DFT results

According to GGA-PBE, LaNi2Si [No. 166] has a density of states within about 0.2 eV of the Fermi level of 0.722 states/eV per atom and a mean Fermi velocity of 4.256 10⁵ m/s. At the GGA-PBE level, a freestanding sheet of GeBi2Te4 [No. 160] (1 layer) shows a theoretical smallest direct gap of 0.655 eV. As measured, bulk GeBi2Te4 (R-3m) has a band gap of 0.2 eV. According to GGA-PBEsol, a Li atom occupying a Zn lattice site (Li_Zn) (site 1 of 2) in Ag3Zn3Ga2 [No. 38] (1 in 12) has a density of states within about 0.4 eV of the Fermi level of 0.256 states/eV per atom. At the GGA-PBE level, the Mg5ZnO6(10-10) surface [No. 157] (9.9 Å film) shows a mean distance to the nearest neighbour of 1.950 Å, a distance between the film's outermost nuclei of 8.301 Å and a shortest distance between two atoms of 1.904 Å. At the PBE+D3(BJ) level, a freestanding sheet of ordered W0.5Mo0.5S2 [No. 8] (2 layers) (remark: doubtful) shows an ionization potential of 5.3 eV. At the r²SCAN level, Ba2TiMnSb4 [No. 119] (remark: doubtful) shows a magnetic moment of 0.4 μB/atom. At the GGA-PBE level, a neutral Sn vacancy in a sheet of SnGeS4 (24-atom cell) shows an ionization potential of 5.8 eV. At the LDA level, the CoCuAl2(110) surface [No. 123] (6.1 Å film) shows a theoretical band gap of 0.0 eV. At the GGA-PBEsol level, the A-type dicerium trioxide(0001) surface (5.9 Å film) shows a work function of 2.6 eV. As measured, Ce2O3 (phase not stated) has a work function of 3.21 eV (1700 K, effective work function, thermionic emission). At the rVV10 level, a sheet of Ta3NbS8 [P-3m1] (3 layers) shows a cleavage energy of 0.5 J/m2. At the CHGNet 0.3.0 (machine-learned potential) level, CeCu2SiGe [No. 107] shows a volume of 17 Å³/atom. According to rev-vdW-DF2, Bi substituting for Sn in SnGeTe2 [Pmn21] (25% Bi) has a density of states within about 0.4 eV of the Fermi level of 0.208 states/eV per atom. At the rev-vdW-DF2 level, neutral S on the Mo site (S_Mo) in MoVS2Se2 [No. 187] (24-atom cell) shows a mean outward shift of the defect site's first shell of neighbours of 0.051 Å and a largest shift of a host atom of 0.072 Å. At the GGA-PBEsol level, MgIn2Sn [Cmmm] shows a volume of 25 Å³/atom. According to GGA-PBE, a Te atom occupying a Bi lattice site (Te_Bi) in Ga2SbBi [No. 122] (1 in 8) has a lattice constant a of 6.368 Å, a lattice constant c of 12.59 Å, a mean distance from the doped site to its 4 nearest neighbours of 2.830 Å and a change in volume per atom of 0.667 %. According to r²SCAN+D3(BJ), a K atom occupying an Ag lattice site (K_Ag) in silver tetrafluoroaurate [No. 69] (1 in 4) (remark: doubtful: it includes the strain energy of another functional's geometry) has a substitution energy of -4.1 eV. According to GGA-PBE, the (11-20) surface of Si2CGe [P3m1] (6.9 Å film) (remark: doubtful: it includes the strain energy of another functional's geometry) has a surface energy of 0.2 J/m2. At the GGA-PBEsol level, a freestanding sheet of InSb3Se3Te3 (remark: doubtful) shows an ionization potential of 5.3 eV. According to GGA-PBEsol, the MnSiSb2(11-20) surface [No. 156] (4.0 Å film) has a work function of 4.6 eV. According to HSE, zinc-blende aluminum monophosphide has a theoretical band gap of 2.4 eV. Experimentally, it has a band gap of 2.43 eV (zinc blende, 298 K). At the r²SCAN+D3(BJ) level, a freestanding sheet of SbAsI6 [No. 146] (1 layer) shows a theoretical band gap of 2.3 eV. At the r²SCAN level, the Ba2IrO4(001) surface [No. 139] (19.6 Å film) shows a work function of 2.1 eV. According to LDA (VWN), a sheet of Janus SnSSe [P3m1] (3 layers) has a theoretical smallest direct gap of 0.916 eV. According to GGA-PBEsol, the calcium wolframate(001) surface [No. 88] (11.5 Å film) has an ionization potential of 7.4 eV.